LAK gives MnFeGe (No. 194) a net magnetization of 1.84 μB per atom.
DFT-PBEsol predicts that Fe2PtNi (No. 47) has a net magnetization of 1.63 μB per atom.
revTPSS gives GaVCSi (No. 156) a net magnetization of 0.13 μB per atom.
WC gives CoNiCu2 (No. 25) a net magnetization of 0.49 μB per atom.
PW91 gives TmLi2In (No. 225) (on the lattice of TmAu2In) a net magnetization of 0.37 μB per atom.
rev-vdW-DF2 gives MgGe2TiTe5 (P3m1) (+2.25% shear strain between [1-100] and [0001]) a net magnetization of 0.03 μB per atom.
DFT (r2SCAN) gives FePd2PtNi4 (No. 99) a net magnetization of 0.89 μB per atom.
DFT-PBE predicts that Co2Rh (No. 140) has a net magnetization of 1.34 μB per atom.
As measured, unstrained CoPd (alloy, Fm-3m) has a saturation moment per atom of 1.165 μB (magnetic induction). revTPSS predicts that CoPd (No. 166) (+0.75% uniaxial strain along [0001]) has a net magnetization of 1.09 μB per atom.
DFT (r2SCAN) predicts that tetragonal Fe2As (P4/nmm) has a net magnetization of 1.72 μB per atom.
WC gives Co6Pd (No. 164) a net magnetization of 1.43 μB per atom.
DFT-PBEsol gives LaMnAl2 (P4/mmm) a net magnetization of 0.33 μB per atom.
PBE+U gives Li6Fe5CoO12 (No. 12) a net magnetization of 0.21 μB per atom.
LAK predicts that Mn3SSe2 (No. 12) (+4.5% biaxial strain in the (010) plane, other dimensions held) has a net magnetization of 0.00 μB per atom.
DFT (r2SCAN) gives K2LiCrF6 (Fm-3m) a net magnetization of 0.30 μB per atom.
DFT (LDA) gives Co5Pd3Si2Ge2 (Pmm2) a net magnetization of 0.10 μB per atom.